Simulation summary

Q: What does DFT-PBE give for GeO8Si3 (Pmmm) (applied [001]–[100] shear of +2.25%) (remark: without LO-TO splitting)?
A: The highest-frequency Γ mode without LO–TO splitting is 890 cm-1.

Q: What does PET-MAD-S 1.6 (machine-learned potential) give for Ag2AuCuIn (R3m) (remark: without LO-TO splitting)?
A: The highest-frequency Γ mode without LO–TO splitting is 190 cm-1.

Task: estimate the DFT (LDA) result for rutile germanium dioxide (under 16 GPa) (remark: without LO-TO splitting).
Answer: highest-frequency Γ mode without LO–TO splitting 917 cm-1
Measurements on GeO2 (rutile-type, P42/mnm) at ambient pressure find a highest zone-centre phonon of 873 cm⁻¹ (300 K, micro-Raman spectroscopy).

Q: What does EAM (force field) give for Fe2Ni3Pt3 (Pmm2) (remark: without LO-TO splitting)?
A: The highest-frequency Γ mode without LO–TO splitting is 266 cm-1.

Task: estimate the SevenNet-0 (machine-learned potential) result for Al2F2MgN2 (F-43m) (remark: without LO-TO splitting).
Answer: highest-frequency Γ mode without LO–TO splitting 720 cm-1

Q: What does PBE+rVV10L give for 1T-HfSe2 (P-3m1) (+2% biaxial strain in the (0001) plane) (remark: without LO-TO splitting)?
A: The highest-frequency Γ mode without LO–TO splitting is 204 cm-1.

Q: What does DFT-PBEsol give for Mg5ZnO6 (Cmmm) (remark: without LO-TO splitting)?
A: The highest-frequency Γ mode without LO–TO splitting is 562 cm-1.

Q: What does PET-MAD-S 1.6 (machine-learned potential) give for ZrTiN2 (P-6m2) (+1.5% biaxial strain in the (0001) plane, other dimensions held) (remark: without LO-TO splitting)?
A: The highest-frequency Γ mode without LO–TO splitting is 655 cm-1.

Q: What does PET-OMat-S (machine-learned potential) give for Be4HgTe5 (I-4) (remark: without LO-TO splitting)?
A: The highest-frequency Γ mode without LO–TO splitting is 461 cm-1.

Task: estimate the DFT (LDA) result for chalcopyrite zinc germanium arsenide (+1.5% strain along [001], no Poisson relaxation) (remark: without LO-TO splitting).
Answer: highest-frequency Γ mode without LO–TO splitting 272 cm-1
In experiments on unstrained ZnGeAs2 (I-42d), the highest zone-centre phonon is 276 cm⁻¹ (room-temperature micro-Raman).

Q: What does DFT-r2SCAN give for AsGa2P (Pm) (remark: without LO-TO splitting)?
A: The highest-frequency Γ mode without LO–TO splitting is 368 cm-1.

Task: estimate the rev-vdW-DF2 result for MoSSe (P-3m1) (remark: without LO-TO splitting).
Answer: highest-frequency Γ mode without LO–TO splitting 383 cm-1
When MoSSe (Janus 2H-type monolayer, P3m1) is measured, the highest zone-centre phonon is 441 cm⁻¹ (monolayer, 298 K, Raman).

Q: What does DFT-PBEsol give for AlMo (Cmmm) (ε_[100] = +1.5%, uniaxial) (remark: without LO-TO splitting)?
A: The highest-frequency Γ mode without LO–TO splitting is 361 cm-1.

Q: What does DFT (LDA) give for rock-salt CsBr (Fm-3m) (remark: without LO-TO splitting)?
A: The highest-frequency Γ mode without LO–TO splitting is 87 cm-1.
Measurements on CsBr (Pm-3m) find a highest zone-centre phonon of 76.39 cm⁻¹ (measured phonon dispersion).

Task: estimate the DFT-r2SCAN result for PZT 50/50 (Pmm2) (remark: without LO-TO splitting).
Answer: highest-frequency Γ mode without LO–TO splitting 729 cm-1

Task: estimate the MACE-MPA-0 (machine-learned potential) result for OTe2Y2 (P-6m2) (remark: without LO-TO splitting).
Answer: highest-frequency Γ mode without LO–TO splitting 278 cm-1

Task: estimate the DFT-PBEsol result for AlAs3GaIn (P3m1) (remark: without LO-TO splitting).
Answer: highest-frequency Γ mode without LO–TO splitting 354 cm-1

Q: What does SevenNet-l3i5 (machine-learned potential) give for MnNiO6Sr2 (P4/mmm) (remark: without LO-TO splitting)?
A: The highest-frequency Γ mode without LO–TO splitting is 435 cm-1.

Task: estimate the CHGNet 0.3.0 (machine-learned potential) result for SSe2Sn3 (P-3m1) (same cell size and shape as Pb3SSe2) (remark: without LO-TO splitting).
Answer: highest-frequency Γ mode without LO–TO splitting 157 cm-1

Task: estimate the SCAN result for MgO (F-43m) (on the lattice of ZnO) (remark: without LO-TO splitting).
Answer: highest-frequency Γ mode without LO–TO splitting 516 cm-1
In experiments on unstrained MgO (rocksalt, Fm-3m), the highest zone-centre phonon is 396 cm⁻¹ (single crystal, 300 K, infrared spectroscopic ellipsometry).

Task: estimate the DFT-PBE result for GaInAsSb (Pmm2) (+2% uniaxial strain along [010], other dimensions held) (remark: without LO-TO splitting).
Answer: highest-frequency Γ mode without LO–TO splitting 209 cm-1

Task: estimate the DFT-PBEsol result for a 2D sheet of iron(II) sulfide (remark: without LO-TO splitting).
Answer: highest-frequency Γ mode without LO–TO splitting 425 cm-1

Q: What does DFT-PBEsol give for GeSi7 (Amm2) (remark: without LO-TO splitting)?
A: The highest-frequency Γ mode without LO–TO splitting is 500 cm-1.

Q: What does Tersoff (force field) give for GeSi (Imm2) (-2.25% biaxial (100) strain at constant perpendicular cell length) (remark: without LO-TO splitting)?
A: The highest-frequency Γ mode without LO–TO splitting is 553 cm-1.
In the lab, Si0.5Ge0.5 (diamond-type random alloy, Fd-3m) shows a highest zone-centre phonon of 490 cm⁻¹ (film, 300 K, Raman scattering).